Calculated properties

formula	theory	calculated band-gap energy [eV]	measured
rock-salt PbSe	GW (G0W0 from PBEsol)	0.7	band gap 0.27 eV (powder, diffuse reflectance)